First-principles data

- tungsten trioxide (#60), -1% isotropic strain within the (001) plane: HSEsol theoretical band gap 2.75 eV [expt.: unstrained WO3 (monoclinic, P21/c): band gap 2.8 eV]
- YScNb3C4 (Cm), -2.4% biaxial strain in the (001) plane: HSE06 theoretical band gap 0.00 eV
- Ca2BiInS5 (#36), P = 6 GPa: HSE06 theoretical band gap 2.39 eV
- MgZnS2 (#26), -1.2% [010] uniaxial strain: HSE06 theoretical band gap 3.83 eV
- CdHg3S4 (P-43m), on the lattice of MgHg3S4: HISS theoretical band gap 1.29 eV
- LuCuCdAs2 (#156): HSEsol theoretical band gap 0.48 eV
- PtPd2In (#123): HSE06 theoretical band gap 0.00 eV
- Mn2Pd3Al (#99), ↑↓↑↓ spin stacking of (110) planes: r²SCAN theoretical band gap 0.00 eV
- SrCuO2 (#63), -1% [010] uniaxial strain: PBEsol theoretical band gap 0.00 eV [expt.: SrCuO2 (Cmcm): optical gap 1.42 eV (roughly, for light polarised along the Cu–O chains, at 300 K, by optical absorption and photoreflectance, on a single crystal)]
- TlCu2InCl6 (#148), -1.5% [11-20] uniaxial strain: evGW0@PBEsol theoretical band gap 3.28 eV
- InSiS3 (#162), +1% [1-100] uniaxial strain: TASK theoretical band gap 2.47 eV
- TiPdPt6 (C2/m): HSE06 theoretical band gap 0.00 eV
- Sr2FeAsO6 (#87), ↑↓↑↓ spin stacking of (110) planes: HSE06 theoretical band gap 3.25 eV
- C6H11Cl3O2 (#14): r²SCAN+D4 theoretical band gap 5.90 eV
- ZrTa3Si3Ge (#6): HSEsol theoretical band gap 0.00 eV
- Cs2Hg2Br2I3Cl (Pm), +0.8% uniaxial strain along [001]: RS-DDH theoretical band gap 4.08 eV
- SiP2O6F2 (#147), +1.5% isotropic strain within the (0001) plane: r²SCAN+D3(BJ) theoretical band gap 7.25 eV
- WMoS4, 2D slab: HSE06 theoretical band gap 2.20 eV
- Ag5Al4 (#71), +2.4% isotropic strain within the (010) plane: LAK theoretical band gap 0.00 eV
- CrNi6Sb (#123): PBEsol+SOC theoretical band gap 0.00 eV
- CoSe2 (C2/m), at 3 GPa: HSE06 theoretical band gap 0.00 eV [expt.: CoSe2 (phase not stated) at ambient pressure: band gap 0 eV (a metal, no gap)]
- orthorhombic-I zirconia (#61), [010], [001] shear strain component = +1.5%: TPSSh theoretical band gap 4.79 eV [expt.: unstrained ZrO2 (P21/c): band gap 5.5 eV]
- Cs3H2F (#71): PBEsol theoretical band gap 2.60 eV
- hcp indium (#194): M06-SX theoretical band gap 0.00 eV [expt.: In (I4/mmm): band gap 0 eV (a metal, no gap)]
- InAl5As3P3 (P3m1), at 1.5 GPa: r²SCAN50 theoretical band gap 3.34 eV
- C26H17I2NO4 (#2): rVV10 theoretical band gap 2.82 eV
- Ga5B3N7Sb (#156): rVV10 theoretical band gap 0.00 eV
- thortveitite-type copper pyroarsenate, +1.6% [001] uniaxial strain: HSEsol theoretical band gap 3.01 eV
- Mo2V2C3 (#160): TPSS theoretical band gap 0.00 eV
- PdPt3Si4 (#2), -4.5% [100] uniaxial strain: HISS+SOC theoretical band gap 0.00 eV
- Cd3Mg3S2Se4 (P3m1), -1% uniaxial strain along [11-20]: PBEsol theoretical band gap 1.17 eV
- Be3ZnS2Te2 (#156): PBE0 theoretical band gap 2.40 eV